Computed values

Calculations on the TiRhCu2(001) surface [I4/mmm] with r2SCAN+rVV10 yield a surface energy of 2.5 J/m2. Calculations on the (112) surface of ZrPd6Bi [P4/mmm] with DFT-r2SCAN yield a surface energy of 1.3 J/m2. Calculations on Sr2Ca4N3Cl3 [P-3m1] with the study of doping limits (r2SCAN, against HSE06's band edges) yield a n-type doping limit below the conduction-band bottom of 0.01 eV and a p-type doping limit above the valence-band top of 0.87 eV. Calculations on Lu2O2Se (lutetium oxyselenide) [P-3m1] with r2SCANh yield a net magnetic moment of 0.0 μB/atom. With RPBE, we obtain for the BaCu2Sb2(116) surface [I4/mmm] an adsorption energy of whole H2O in RPBE of -0.47 eV. Calculations on the Gd2Al3(120) surface [Fdd2] with DFT-r2SCAN yield a surface energy of 1.2 J/m2. With DFT-r2SCAN, we obtain for the (001) surface of Ni8ZnSi2 [Immm] (no spin) a surface energy of 2.2 J/m2. With DFT-r2SCAN, we obtain for the RbMg(CO3)F(10-11) surface [P-62m] a surface energy of 0.7 J/m2. Calculations on MnCoNiSn [P4/nmm] with DFT-r2SCAN yield a largest atomic moment of 3.66 μB, a magnetisation of 1.14 T, a size of the spin polarisation at Fermi level of 15 % and a lead of parallel spins over the best other order of 55 meV per magnetic atom. In experiments on MnCoNiSn (F-43m), the saturation moment per atom is 1.2 μB (5 K, magnetisation isotherm to 50 kOe). Calculations on Zr2Ti3Sn5O15 [Pmm2] with DFT-HSE06 yield a calculated least direct gap of 2.48 eV and a calculated band gap with spin-orbit coupling of 2.25 eV. Calculations on NbSe5 [P-1] with r2SCAN+rVV10 yield a formation energy of -0.4 eV/atom. With DFT-r2SCAN, we obtain for the PrHgTl(11-20) surface [P63/mmc] an adsorption energy of whole CH4 in r2SCAN of -0.19 eV. Calculations on Sr3Cu2Ge3 [Cmcm] with DFT-r2SCAN yield a density of 5.14 g/cm³, an energy above competing phases of 36 meV/atom, a cohesive energy of 3.60 eV/atom and a states at Fermi level of 0.54 per eV per atom. Calculations on Hf5Hg3 [P4/mmm] with DFT-r2SCAN yield a shear modulus of 45 GPa and a Young's modulus of 119 GPa. With RPBE, we obtain for the Sc2GeSe(10-14) surface [R-3m] an adsorption energy of whole H2O in RPBE of -0.58 eV. With DFT-r2SCAN, we obtain for the Pt5SnP(113) surface [P4/mmm] a surface energy of 1.2 J/m2. With DFT-HSE06, we obtain for Pb15TiO17 [Pmm2] a calculated band gap of 1.9 eV. Calculations on Sc2Al [P63/mmc] with r2SCAN+rVV10 yield a largest atomic moment of 0.31 μB, a magnetisation of 0.14 T, a size of the spin polarisation at Fermi level of 52 % and a lead of parallel spins over the best other order of 8 meV per magnetic atom. Calculations on L21 Co2ZrAl with DFT-r2SCAN yield a largest atomic moment of 1.26 μB, a magnetisation of 0.00 T, a size of the spin polarisation at Fermi level of 0.00 % and a lead of parallel spins over the best other order of -52 meV per magnetic atom. When Co2ZrAl (Fm-3m) is measured, the saturation moment per atom is 0.152 μB (L2_1). Calculations on YBi7Zn16V8O48 [P1] with DFT-r2SCAN yield a shear modulus of 35 GPa and a Young's modulus of 92 GPa. With DFT-r2SCAN, we obtain for Pb5Cu10Hg3Zn2S20 [C2] a net magnetic moment of 0.0 μB/atom. With DFT-r2SCAN, we obtain for BaGeTeO6 [P312] an electronic permittivity of 3.24, a lowest optical vibration at Γ of 93 cm⁻¹ and a highest vibration at Γ, with the longitudinal shift of 734 cm⁻¹. Calculations on LiZnCl3 [Cmc21] with DD-RSH-CAM with spin-orbit coupling yield a calculated excess of the least direct gap over the band gap by DD-RSH-CAM of 0.00 eV. Calculations on Sm2Te5 [Cmcm] with r2SCAN+rVV10 yield a formation energy of -1.3 eV/atom. Calculations on NaSr2O [Cmme] with DFT-r2SCAN yield a formation energy of -1.4 eV/atom. With DFT-r2SCAN, we obtain for WNiSi [Pnma] a shear modulus of 110 GPa and a Young's modulus of 291 GPa. With RPBE, we obtain for the YPd2Ga(101) surface [Pnma] (remark: on (101), S next to Y, H to Pd) a barrier to splitting adsorbed H2S in RPBE of 0.03 eV and a transition-state energy for splitting H2S in RPBE of -0.501 eV. With DFT-r2SCAN, we obtain for NdCuAg [C2/m] (remark: 4f moments left out) a net magnetic moment of 0.0 μB/atom. Calculations on Ba2La2O5 [Pnma] with DFT-HSE06 yield a calculated least direct gap of 3.92 eV. With DFT-r2SCAN, we obtain for Mo2Cr [Cmcm] a bulk modulus of 210 GPa. Calculations on the Zn3SeS2(110) surface [Cmc21] with r2SCAN+rVV10 yield a semilocal electron affinity of 3.67 eV and a semilocal ionisation energy of 6.15 eV. With DFT-r2SCAN, we obtain for CaTi2Ir2 [I4/mmm] an elongation of the equilibrium shape of 1, a flatness of the equilibrium shape of 1.25, a share of the equilibrium shape on its main form of face of 32 %, a mean surface energy of the equilibrium shape of 1.687 J/m², a formation energy of a 5 nm particle of -0.534 eV per atom and a sphericity of the equilibrium shape of 0.95.